Calculated properties

Calculations on indium phosphide (InP) (under uniaxial strain of -0.5% in the [110] direction) with SevenNet-0+D3(BJ) (machine-learned potential) yield a strain-induced change in total energy of 0.150 meV/atom and a uniaxial normal stress (compression negative) of -0.377 GPa.
Calculations on matlockite-type SrFCl (under uniaxial strain of +3% in the [100] direction, other dimensions fixed) with PBEsol yield a static dielectric constant of 9.7. As measured, unstrained SrFCl (P4/nmm) has a static permittivity of 8.2 (in the basal plane).
With PBEsol, we obtain for α-lead fluoride (remark: without LO-TO splitting) a highest optical phonon frequency at Γ of 350 cm-1. Measurements on PbF2 (Fm-3m) find a highest zone-centre phonon of 257 cm⁻¹ (300 K, Raman scattering).
With AM05, we obtain for Ge3Si3N8 in C2 a calculated lowest direct band-gap energy E_dir of 3.106 eV.
Calculations on Lu2ScAlO6 in R3 with PBE (remark: doubtful: it includes the strain energy of another functional's geometry) yield an energy per atom referenced to the R-3-ordered phase with 73% unlike pairs of 31.21 meV/atom.
Calculations on HgBe3S3Se in P3m1 with r2SCAN yield a C33 of 199.8 GPa, a C44 of 33.35 GPa, a Poisson's ratio (Voigt–Reuss–Hill average) of 0.277, an aggregate compressional wave velocity VP of 5.321 km s⁻¹, a S-wave velocity of the polycrystalline material of 2.957 km s⁻¹ and a Debye temperature ΘD from the average sound velocity of 377.3 K.
Calculations on BST50 (BaSrTi2O6) in No. 225 (under uniaxial strain of -1.6% in the [001] direction) with rigid-ion Morse (force field) yield a strain-induced change in total energy of 1.572 meV/atom and a uniaxial normal stress (compression negative) of -2.564 GPa.
With PBE, we obtain for Cu2Sb-type manganese aluminum germanide (under uniaxial strain of -3% in the [001] direction) a magnetic moment per atom of 0.57 μ_B/atom. In experiments on unstrained MnAlGe (Cu2Sb type, P4/nmm), the saturation moment per atom is 0.567 μB (spontaneous moment).
Calculations on ordered W0.5Mo0.5Si2 in No. 12 (under uniaxial strain of -1% in the [100] direction) with PBEsol yield an average volume per atom of 13.3 Å3/atom.
With PBE+D3(BJ), we obtain for Ga2TeSe in P-6m2 (+2% uniaxial strain along [11-20]) (remark: doubtful: the gap is so narrow that the bands may be crossed or inverted) a calculated band-gap energy of 0.02 eV. When GaTe0.5Se0.5 (alloy, monoclinic, C2/m) is measured, the band gap is 1.8 eV (nanostructure, photoluminescence).
Calculations on GaTiTaO6 in No. 102 (at 2.5 GPa) with PBE yield a ΔV/V of -1.195 %.
With PBE, we obtain for spinel CdCr2Se4 in Fd-3m (+1% uniaxial strain along [111]) an average volume per atom of 23.0 Å3/atom. Experiment gives unstrained CdCr2Se4 (Fd-3m) a volume of 22.12 Å³/atom (diffraction).
Calculations on Gd2NBr3 in No. 2 with PBE+U yield a formation enthalpy of -2.16 eV per atom.
With PBE, we obtain for silicon (Si) an average volume per atom of 20.5 Å3/atom. Measurements on Si (Fd-3m) find a volume of 20.02 Å³/atom (diffraction).
Calculations on K8SeS3 in Pm-3m with PET-OMat-S (machine-learned potential) yield a modulus of rigidity (Hill average) of 8.49 GPa, a VRH-averaged elastic modulus E of 21.73 GPa, a C11 of 30.46 GPa, a C12 of 9.54 GPa, a C44 of 7.38 GPa and a Poisson's ratio (Voigt–Reuss–Hill average) of 0.281.
Calculations on Ba2HfTe4 in No. 139 with PBEsol yield an average volume per atom of 37.1 Å3/atom.
Calculations on Cd2Mg2S3Te in No. 156 with MACE-MPA-0 (machine-learned potential) yield a modulus of rigidity (Hill average) of 14.37 GPa, a VRH-averaged elastic modulus E of 38.97 GPa, a C11 of 62.04 GPa, a C12 of 36.69 GPa, a C13 of 32.10 GPa and a C33 of 80.42 GPa.
With EAM (force field), we obtain for FeCo2Pd in No. 99 (+1.2% (110) biaxial strain) a strain-induced change in total energy of 1.975 meV/atom and a mean biaxial stress (tension positive) of 2.073 GPa.
With PBE, we obtain for a nanosheet of ordered In0.5Ga0.5Se a harmonic average of the effective mass of holes over crystal directions of 3.278 m_e.
Calculations on SnSi2O6 in No. 21 (under uniaxial strain of +2.4% in the [010] direction) with PBEsol yield a calculated lowest direct band-gap energy E_dir of 3.231 eV.
With PBEsol, we obtain for MgZnSnGeO6 in No. 146 a formation enthalpy of -1.93 eV per atom.
Calculations on RhAuPb4 in No. 97 (+1% (001) biaxial strain) with PBE yield a lattice strain Δd/d0 of the (001) planes of -0.870 %.
With PBE, we obtain for Na2Sb2O3Se in No. 44 a CBM effective mass of 0.77 m_e.
Calculations on gallium nitride (GaN) in No. 194 with PET-OMAD-S+D3(BJ) (machine-learned potential) yield a total energy per atom referenced to the wurtzite (B4) structure of 528.6 meV/atom.